Simulation summary

formula & space group & case & theory & remark & result & observed \\
\hline
zirconium antimonide (Zr2Sb) & I4/mmm & - & r2SCAN & - & r2SCAN superconducting coherence length in the clean limit 2074 nm; clean-limit London penetration depth (r2SCAN) 63 nm; twice the first moment of the Eliashberg function α²F(ω) in r2SCAN 113 meV²; Allen-Dynes logarithmic average frequency ω_ln calculated with the r2SCAN functional 13.1 meV; depairing current density J_d of the defect-free crystal 1.21 MA/cm² & - \\
calcium zirconium oxide (Ca6ZrO8) & Fm-3m & - & HSE06 & - & lattice thermal conductivity along the most conductive direction at 300 K from the Boltzmann transport equation with HSE06 6.93 W m-1 K-1 & - \\
Sc6Co2Ru intermetallic & Immm & - & r2SCAN & the magnetic order is undecided & net spin moment 0.01 μB per atom & - \\
Nb3O & R-3c & - & r2SCAN & - & formation energy from the elements -0.97 eV atom⁻¹ & - \\
tetragonal SrSnO3 & I4/mcm & (110) surface & r2SCAN & - & E_surf 1.31 J/m^2 & - \\
BeZnGe2As4 & I-42m & temperature: 300, mass of: As, mass: 45.8 & Boltzmann equation in r²SCAN+rVV10, with As's mass set to 45.8 & without scattering by electrons & orientation-averaged phonon thermal conductivity at 300 K from the Boltzmann transport equation using r²SCAN and a modified mass for one element 30.41 W m-1 K-1; lattice thermal conductivity along the most conductive direction at 300 K (BTE, r2SCAN, atomic mass of one element changed) 32.76 W m-1 K-1; minimum over directions of the lattice thermal conductivity κ_l at 300 K from r2SCAN Boltzmann transport with mass substitution on one element 25.70 W m-1 K-1; ratio of maximum to minimum directional lattice thermal conductivity at 300 K from the Boltzmann transport equation with r2SCAN and an altered atomic mass for one element 1.27; r2SCAN BTE isotope-pure κ_ph at T = 300 K, averaged over directions, with one element assigned a different mass 33.46 W m-1 K-1; r2SCAN phonon thermal conductivity in the a direction at 300 K from Boltzmann transport theory with one element's mass artificially altered 32.76 W m-1 K-1 & - \\
lanthanum yttrium oxide (La3YO6) & Ia-3 & temperature: 300 & Boltzmann equation in PET-MAD, on a structure that the potential relaxed and DFT didn't & - & average lattice thermal conductivity at 300 K from the Boltzmann transport equation with a machine-learned potential 5.68 W m-1 K-1; largest principal value of the lattice thermal conductivity tensor at 300 K (machine learning interatomic potential, phonon BTE) 5.68 W m-1 K-1; lowest directional lattice thermal conductivity at 300 K from the Boltzmann transport equation with a machine-learning interatomic potential 5.68 W m-1 K-1; max/min LTC anisotropy at 300 K (MLIP-BTE) 1.00; average lattice thermal conductivity without isotope scattering at 300 K from the Boltzmann transport equation with a machine-learned interatomic potential 5.68 W m-1 K-1; phonon ⟨Γ/ω⟩ at 300 K (MLIP, BTE) 2.23 % & - \\
HfN & P63/mmc & - & r²SCAN, for the best-conducting or the mean polarisation & - & threshold energy for interband transitions to give ε″ = 1 (most conductive or averaged polarisation) 0.35 eV & - \\
bismuth phosphide (BiP5) & P2_1/m & - & r2SCAN & - & ρ_calc 4.54 g/cc; cohesive energy 3.16 eV atom⁻¹; DOS(E_F) 0.03 per eV per atom & - \\
Mn4Al3 intermetallic & C2/m & - & r2SCAN & - & theoretical E_g 0.00 eV & - \\
C15 LuIr2 & - & - & r2SCAN & - & B_0 226 GPa & - \\
rubidium telluride (Rb2Te3) & Pnma & temperature: 300 & HSE06 & - & lattice thermal conductivity along the c axis at 300 K (BTE, HSE06) 0.24 W m-1 K-1 & - \\
LaInO & P4/nmm & - & HSE06 & - & net spin moment 0.00 μB per atom & - \\
strontium calcium oxide (Sr2CaO3) & Fddd & - & r2SCAN & - & ρ_calc 4.55 g/cc; energy above the convex hull of competing phases 26 meV/atom; cohesive energy 5.40 eV atom⁻¹ & - \\
CuAu-I ordered In0.5Ga0.5As & P-4m2 & - & a calculation of effective masses (r²SCAN on HSE06's structure, without spin-orbit coupling) & - & energy separation between the CBM and the opposite-spin conduction band edge 0.00 eV; energy separation to the next conduction band at the CBM 1.55 eV; minimum VB1–VB2 splitting over states near the VBM 0.00 eV; m_h* along the lightest direction 0.33 mₑ; m_h* along the heaviest direction 0.40 mₑ; energy separation between the VBM and the opposite-spin valence band edge 0.00 eV & - \\
dihafnium selenide (Hf2Se) & P6_3/mmc & - & r2SCAN & - & √⟨v_F²⟩ 3.31 10⁵ m/s; plasma frequency along the a axis 2.50 eV; plasma frequency ω_p along b 2.50 eV; intraband plasma frequency for c-axis polarisation 1.62 eV & - \\
tantalum vanadium carbide (TaV2C) & Cmcm & - & anisotropic Eliashberg theory in r²SCAN & - & anisotropic Eliashberg T_c (r2SCAN) 0.0 K & - \\
La2Ni2Te & P-6m2 & (0001) surface, no spin & r²SCAN+rVV10 & - & E_surf 1.00 J/m^2 & - \\
silver magnesium gallium sulfide (AgMg2GaS4) & I-42m & - & AMSET without the carriers' screening of phonons (r²SCAN's bands fitted to HSE06's, with spin-orbit coupling) & - & hole mobility at 600 K (AMSET) 1 cm2/V·s; maximum p-type power factor at 600 K from AMSET 5.2 μW/(cm K²); thermoelectric power from AMSET for 10¹⁹ holes/cm³ at 600 K 608 μV/K; ZT_max (p-type, T = 600 K, κ_ph assumed) 0.28; hole mobility μ_h at 600 K along the second-highest-mobility axis (AMSET) 1 cm2/V·s; polar optical phonon scattering rate of holes in the pure crystal at 600 K 448.8 per ps & - \\
Y4ZnGa3 intermetallic & Imm2 & (0 0 1)-oriented surface & r2SCAN & - & E_surf 0.88 J/m^2 & - \\
HfRuGa intermetallic & P-62m & gap: HSE06 & Meep, on PBEsol & - & reticle-induced offset in best focus between two pitches 7.0 nm; photomask dense-line image contrast 95.0 % & - \\
Rb4CdCl6 & R-3c & - & strained cells' levels (r²SCAN, without spin-orbit coupling) & - & valence-band deformation potential 0.8 eV & - \\
VSeBr & I-4m2 & - & r2SCAN & - & average volume per atom 23.6 Å³ per atom & - \\
Ba5Ag2 intermetallic & C2/c & - & r2SCAN & - & ρ_calc 4.45 g/cc; cohesive energy 2.42 eV atom⁻¹; DOS(E_F) 1.01 per eV per atom & - \\
stannite Cu2CdSiTe4 & - & gap: own, wavelength: 1550, thickness: 500 & r²SCAN with independent particles and r²SCANh's gap, at long wavelengths & - & long-wavelength refractive index (IPA) 3.083; zero-frequency birefringence at the independent-particle level 0.094 & - \\
CdTiO3 & Pna21 & - & r2SCAN & - & κ_lat along the a axis at 300 K from the phonon Boltzmann equation in r2SCAN 3.67 W m-1 K-1; BTE-calculated b-direction phonon thermal conductivity κ_ph at 300 K in r2SCAN 3.47 W m-1 K-1; κ_L along c at 300 K (r2SCAN-BTE) 2.87 W m-1 K-1; phonon mean free path at which the normalized cumulative κ_L reaches 0.5 (BTE with r2SCAN, T = 300 K) 10.3 nm; r2SCAN-BTE orientationally averaged lattice thermal conductivity at 300 K in the isotopically pure limit 3.36 W m-1 K-1; fractional four-phonon contribution to the inverse lifetime of heat-carrying phonons at 300 K from Boltzmann transport theory at the r2SCAN level 11.0 % & - \\
barium hafnium oxide (Ba2HfO4) & I4/mmm & - & r²SCANh & - & formation energy from the elements -3.44 eV atom⁻¹ & - \\
HfMnCo4 intermetallic & F-43m & - & r2SCAN & - & average volume per atom 12.8 Å³ per atom & - \\
cubic K2LiAlF6 & Fm-3m & - & r2SCAN & - & B_0 58 GPa & - \\
Mg3MoO6 & R3 & - & r2SCAN & - & electron band mass 2.94 mₑ & - \\
Zn5Se4S & R3m & - & HSE06 & - & theoretical smallest direct gap 2.37 eV; theoretical band gap with SOC 2.23 eV; ρ_calc 4.97 g/cc; energy above the convex hull of competing phases 8 meV/atom & ZnS0.2Se0.8 (P63mc): band gap 2.84 eV (nanostructure, UV-vis absorption edge) \\
diniobium carbide (Nb2C) & P-3m1 & (01-11)-oriented surface & r2SCAN & - & E_surf 2.46 J/m^2 & - \\